inverse trirutile V₂WO₆ / r2SCAN+U / density 6.61 g/cm³ / energy above competing phases -35 meV/atom [measured: density = 6.64 g/cm³ (trirutile, powder, X-ray density)]
chalcopyrite copper aluminum ditelluride / HSE06+D3 / volume 26.3 Å³ per atom
tetragonal Nb₅S₄ in I4/m, no. 87 / DFT (r2SCAN) / shear modulus 65 GPa / Young's modulus 168 GPa
BN in P63/mmc / hybrid DFT (HSE06) / calculated least direct gap 6.08 eV [measured: BN (hexagonal (h-BN), P63/mmc): smallest direct gap = 6.4 eV (film, 300 K, photocurrent spectroscopy)]
cubic CaLa₃H₈ in Pm-3m, no. 221 / DFT (r2SCAN) / volume 14.7 Å³ per atom
hexagonal TiV₂ in P6/mmm, no. 191 / derived from r2SCAN and from the RPA on formation and cohesion (on r2SCAN's orbitals) / disagreement between the RPA's formation energy and the functional's 0.008 eV per atom
hexagonal Sc₃Fe₇B₂ in P6₃/mmc, no. 194 / DFT (r2SCAN) / formation energy -0.26 eV per atom
CePd2Al2 in P4/nmm, (104) surface / DFT (r2SCAN) / surface energy 1.35 J/m²